Calculated properties

ordered CdS0.25Se0.75 (#47) was studied in PBEsol, where its formation energy equals -0.5 eV/atom.

ordered W0.625Mo0.375 (#155) was studied in EAM (force field), where its average volume per atom equals 17 Å^3/atom.

Within PBE, ordered Sc0.75Ga0.25N (#65) is found to have a D_calc of 4.867 g/cm3, an average distance from each atom to its closest neighbor of 2.204 angstrom, a lattice constant a of 6.243 angstrom, a b-axis lattice constant of 9.042 angstrom, a c-axis length of 3.151 angstrom and an average of the 6 shortest interatomic distances from the Ga site of 2.222 angstrom.

Within LDA, RbKTe3 (#36) (remark: doubtful: it includes the strain energy of another functional's geometry) is found to have a formation energy of -0.7 eV/atom.

Within LDA, CoNiCu2 (P3m1) is found to have a density of states N(E) averaged over approximately EF ± 0.2 eV of 0.696 states/eV per atom, a spin polarization near the Fermi level of -34.71 % and a maximum site-projected spin moment of 1.542 μB.

Nb (Fm-3m) was studied in r2SCAN, where its average volume per atom equals 19 Å^3/atom. In the lab, Nb (Im-3m) shows a volume of 18.07 Å³/atom (diffraction).

TiSi2O6 (C2) (-2% uniaxial strain along [010]) was studied in PBEsol, where its hole eff. mass (directional harmonic avg.) equals 2.723 m₀, its E_strain equals 1.272 meV atom⁻¹ and its uniaxial stress σ (positive in tension) equals -0.976 GPa.

ordered GaTe0.375Se0.375S0.25 (#8) ([010] axis strained by +4.5%, remaining dimensions unchanged) was studied in PBE+D3(BJ), where its E_strain equals 12.23 meV atom⁻¹ and its uniaxial stress σ (positive in tension) equals 3.306 GPa.

Within PBE, HfPbCSn (#156) is found to have an average volume per atom of 22 Å^3/atom.

Within PBE+D3(BJ), AlIn2GaO6 (R3) (-4.5% biaxial strain in the (0001) plane) is found to have an E_strain of 59.06 meV atom⁻¹ and a direction-averaged in-plane stress σip (positive for tension) of -19.40 GPa.

InGaO3 II was studied in HSE06, where its theoretical band gap equals 3.2 eV. In experiments on InGaO3 (β-Ga2O3 type, C2/m), the band gap is 3.3 eV (approximate).

In3P2As (Imm2) was studied in PBE (remark: without LO-TO splitting), where its maximum zone-center phonon frequency (no LO-TO splitting) equals 309 cm^-1.

orthorhombic tridymite (SiO2) (#20) ((100) biaxial strain, ε = +3%) was studied in PBE, where its theoretical band gap equals 5.3 eV. In the lab, unstrained SiO2 (phase not stated) shows a band gap of 9.1 eV (298 K).

A sheet of ZrSnS4 was studied in r2SCAN, where its ionization energy equals 6.9 eV.

Within MACE-MPA-0 (machine-learned potential), YAu2 (#139) is found to have an average volume per atom of 22 Å^3/atom.

ordered Ta0.5Nb0.5Si0.5Ge0.5 (#25) (at a pressure of 6 GPa) was studied in PBEsol, where its theoretical band gap equals 0.0 eV.